Simulation summary

Task: estimate the PBEsol result for the (11-20) surface of layered hexagonal AlN in P63/mmc (6.6 Å film).
Answer: electron affinity 2.88 eV
Experiment gives AlN (wurtzite, P63mc) an electron affinity of 1.9 eV (298 K).

Q: What does rev-vdW-DF2 give for a freestanding sheet of ZrHfS4 in C2/m, no. 12 (2 monolayers)?
A: The electron affinity is 5.51 eV.

Q: What does HSE06@PBE give for a (110) slab of potassium fluoride (KF) in Fm-3m, no. 225 (15.0 Å thin film)?
A: The electron affinity is 0.75 eV.

Q: What does HSE06 give for a (11-20) slab of SnGe2SeTe2 in P3m1, no. 156 (8.3 Å thin film)?
A: The electron affinity is 3.93 eV.

Q: What does HSE06 give for the (010) surface of In2AlPSb2 in Cm (6.6 Å film)?
A: The electron affinity is 4.51 eV.

Q: What does PBE give for a (11-20) slab of InGaSb2 in P3m1, no. 156 (8.8 Å thin film)?
A: The electron affinity is 3.78 eV.

Task: estimate the PBE result for the (100) surface of InGaAlAs3 in Imm2 (8.3 Å film).
Answer: electron affinity 3.94 eV

Task: estimate the vdW-DF result for a freestanding sheet of SiGe3H (Br substituted for the outermost H atoms).
Answer: electron affinity 4.89 eV

Task: estimate the optB88-vdW result for a freestanding sheet of tungsten disulfide (WS2) in P63/mmc, no. 194 (2 monolayers).
Answer: electron affinity 4.18 eV
When WS2 (R3m) is measured, the electron affinity is 3.62 eV (film, 1 layer, inverse photoemission with UPS).

Task: estimate the PBE result for a (110) slab of zinc-blende ZnTe (6.4 Å thin film).
Answer: electron affinity 3.37 eV
Experiment gives ZnTe (cubic, F-43m) an electron affinity of 3.53 eV (298 K).

Q: What does r2SCAN+D3(BJ) give for a sheet of BiAsSe2Te in R3m (2 layers) (remark: doubtful)?
A: The electron affinity is 4.90 eV.

Q: What does PBEsol give for a (010) slab of GeSiO4 in Pc, no. 7 (7.1 Å thin film)?
A: The electron affinity is 4.95 eV.

Task: estimate the HSE06 result for a sheet of alpha-GeSe in Pnma (2 layers).
Answer: electron affinity 3.36 eV
In the lab, GeSe (Pnma) shows an electron affinity of 4.27 eV (ionisation energy less the band gap).

Q: What does RPBE give for a (11-20) slab of Mg5S4Te in R-3m, no. 166 (7.5 Å thin film)?
A: The electron affinity is 3.16 eV.

Task: estimate the r2SCAN+D3(BJ) result for a freestanding sheet of rhombohedral bismuth telluride in R-3m, no. 166 (1 layer thick).
Answer: electron affinity 4.31 eV
Measurements on Bi2Te3 (R-3m) find an electron affinity of 5.2 eV.

Task: estimate the PBE result for a (110) surface slab of cesium iodide (CsI) (≈10 Å thick, Cs → Rb substitution at the outermost Cs sites).
Answer: electron affinity 2.06 eV

Q: What does PBE give for the S_Te defect (next to 2 Hf and 1 Te) in a sheet of hafnium pentatelluride (HfTe5) (with 5% sulfur) (remark: doubtful: the k-points may have missed a band edge, or a crossing of bands)?
A: The electron affinity is 4.35 eV.

Q: What does HSE06@PBE give for a (010) slab of GaAgSSe in Cc, no. 9 (12.3 Å thin film)?
A: The electron affinity is 4.14 eV.

Task: estimate the PBE+D3(BJ) result for a (100) slab of AlGa2P3 in I-4m2, no. 119 (7.7 Å thin film).
Answer: electron affinity 4.27 eV

Task: estimate the HSE06@PBE result for a (10-10) slab of GaAl5N6 in P31m, no. 157 (4.7 Å thin film).
Answer: electron affinity 3.10 eV

Q: What does r2SCAN give for a (11-20) slab of In2NAs in P3m1, no. 156 (7.7 Å thin film)?
A: The electron affinity is 4.56 eV.

Q: What does HSE06@PBE give for a (010) slab of Sr2PbO4-type cadmium stannate (14.9 Å thin film)?
A: The electron affinity is 5.22 eV.

Q: What does PBE+D3(BJ) give for a freestanding sheet of PtSnS4 in C2/m, no. 12 (1 layer thick)?
A: The electron affinity is 4.83 eV.

Q: What does HSE06@PBE give for a (0001) slab of quartz (silica) in P3221, no. 154 (5.5 Å thin film)?
A: The electron affinity is 4.21 eV.
In the lab, SiO2 (phase not stated) shows an electron affinity of 0.9 eV.

Task: estimate the LDA result for the (100) surface of Sc3Ga2N5 in C2/m (10.4 Å film).
Answer: electron affinity 4.14 eV

Task: estimate the PBEsol result for a (010) slab of Ge2N2O in Cmc21, no. 36 (8.7 Å thin film).
Answer: electron affinity 4.83 eV

Q: What does PBE give for a (11-20) slab of Mg2SSe in R3m, no. 160 (6.1 Å thin film)?
A: The electron affinity is 3.32 eV.

Task: estimate the PBE+D3(BJ) result for a freestanding sheet of zirconium triselenide (ZrSe3) in P21/m, no. 11 (1 layer thick).
Answer: electron affinity 4.91 eV

Task: estimate the PBEsol result for a (100) slab of Ag3LiCl4 in C2/m, no. 12 (12.8 Å thin film).
Answer: electron affinity 4.47 eV

Q: What does PBEsol give for the (10-10) surface of wurtzite InAs in P63mc (11.2 Å film)?
A: The electron affinity is 4.31 eV.
As measured, InAs (F-43m) has an electron affinity of 4.9 eV (300 K).

Q: What does PBEsol give for a (110) slab of chalcopyrite SnMgP2 (4.2 Å thin film)?
A: The electron affinity is 4.06 eV.

Q: What does r2SCAN give for the (11-20) surface of Hg2SSe in P3m1 (10.6 Å film)?
A: The electron affinity is 4.92 eV.